Simulation summary

Calculations on rhombohedral intermetallic TaW₃ (0001) (space group No. 166) (4.6 Å film) with DFT (r2SCAN) yield a workfunction of 3.81 eV.

Calculations on Ge substituting for Si (site 1 of 2) in Co4HfZrSi4 (space group Cmmm) (25% Ge) with DFT (LDA) yield a density of states N(E) averaged over approximately EF ± 0.4 eV of 0.633 states/eV per atom.

With r2SCAN+rVV10, we obtain for the neutral Se_Te defect in a sheet of GaInSeTe (36-atom cell, from the pure elements) an energy of formation of -0.72 eV.

With DFT (PBE), we obtain for hexagonal silver titanium germanide AgTiGe (space group No. 189) an E_f of -0.19 eV/atom.

Calculations on triclinic gallium aluminum phosphide GaAl₂P₃ (space group No. 1) with DFT (PBE) yield a unit cell dimension a of 3.886 Å, a unit cell dimension b of 6.387 Å and a length of lattice vector c of 10.27 Å.

Calculations on the Zn_Pt defect in half-Heusler MnPtSb (12.5% Zn) with DFT (PBEsol) yield a unit cell dimension a of 6.163 Å, an avg. dopant–NN distance (8 neighbors) of 2.698 Å and a relative change in volume per atom of 1.077 %.

Calculations on the Sb_S defect (site 1 of 2) in orthorhombic lithium hydrosulfide (space group No. 26) (1 in 8) with LAK yield a cell spin magnetic moment of 1 Bohr magnetons and a highest spin moment of any atom of 0.321 Bohr magnetons.

Calculations on Bi substituting for Si (site 1 of 3) in SnGe2Si3N8 (space group Pm) (1 in 6) with RPBE (remark: doubtful) yield a cell spin magnetic moment of 0.500 Bohr magnetons and a highest spin moment of any atom of 0.072 Bohr magnetons.

Experimentally, Fe (Im-3m) has a work function of 4.4 eV (photoelectric). With DFT (PBE), we obtain for hcp iron (112̄0) (space group No. 194) (6.1 Å film) (remark: doubtful) a workfunction of 3.88 eV.

With DFT (PBE), we obtain for corundum-type indium sulfide (0001) (8.9 Å film) an E_vac − E_CBM of 5.06 eV.

Calculations on orthorhombic titanium iridium silicide TiIrSi₂ (010) (space group No. 26) (9.3 Å film) with DFT (r2SCAN) yield a density of states N(E) averaged over approximately EF ± 0.2 eV of 0.609 states/eV per atom.

Calculations on Ge4Bi3SbSe10 (space group Pm) with TPSS (remark: doubtful: it includes the strain energy of another functional's geometry) yield a Ge₂Sb₂Se₅–Ge₂Bi₂Se₅ mixing energy (Cm endmembers as reference) of 1.536 meV/atom.

Calculations on orthorhombic copper gallium aluminum oxide Cu₂GaAlO₄ (space group No. 58) with DFT (PBEsol) yield a theoretical min. direct gap of 1.502 eV.

With DFT (PBE), we obtain for the Zn_Al defect in rhombohedral intermetallic AlCu (space group No. 166) (1 in 16) a unit cell dimension a of 2.777 Å, a length of lattice vector c of 12.38 Å, an avg. dopant–NN distance (12 neighbors) of 2.697 Å and a relative change in volume per atom of -0.422 %.

Calculations on RuCuAl4 (space group P4/mmm) with PET-OMat-S (machine-learned potential) yield an average volume per atom of 16.6 Å³ per atom.

With optB88-vdW, we obtain for monoclinic strontium hafnium ruthenium silicide SrHfRu₄Si₄ (010) (space group No. 12) (6.2 Å film) (remark: doubtful: it includes the strain energy of another functional's geometry) a surface energy σ of 2.04 J m-2.

Calculations on HgZn3S2Te2 (space group Cm) with MACE-MPA-0+D3(BJ) (machine-learned potential) yield an E_f of -0.41 eV/atom.

Experiment gives GeS0.5Se0.5 (alloy, Pnma) an ionisation energy of 5.6 eV (XPS). With DFT (PBEsol), we obtain for a sheet of monoclinic ordered GeS₀.₅Se₀.₅ (space group No. 11) (2 layers) an E_vac − E_VBM of 4.86 eV.

With DFT (PBE), we obtain for Ce substituting for Si (site 3 of 4) in GeSi2N4 (space group Pm) (1 in 8) a theoretical widest DOS gap near the Fermi level EF of 1.392 eV and a theoretical E_LUMO − E_HOMO of 1.392 eV.

With DFT (LDA), we obtain for P substituting for C in ScAlCO (space group R-3m) (1 in 8) a theoretical widest DOS gap near the Fermi level EF of 0.297 eV and a theoretical E_LUMO − E_HOMO of 0.000 eV.

Calculations on trigonal indium aluminum gallium arsenide InAl₃Ga₂As₆ (space group No. 156) with PW91 yield a theoretical widest DOS gap near the Fermi level EF of 0.241 eV and a theoretical E_LUMO − E_HOMO of 0.241 eV.

With DFT (r2SCAN), we obtain for the (111) surface of NbCd3 (space group Pm-3m) (7.3 Å film) a workfunction of 4.13 eV.

Calculations on the Fe_Mo defect in hexagonal titanium molybdenum sulfide TiMoS₄ (space group No. 187) (1 in 4) with rev-vdW-DF2 yield a unit cell dimension a of 3.240 Å, a length of lattice vector c of 11.98 Å, an avg. dopant–NN distance (6 neighbors) of 2.321 Å and a relative change in volume per atom of -1.037 %.

Calculations on hexagonal-diamond germanium (101̄1) (7.7 Å film, hydrogen-capped) with DFT (r2SCAN) (remark: doubtful: it includes the strain energy of another functional's geometry) yield a surface energy referenced to the bulk and molecular H₂ of 0.482 J m-2.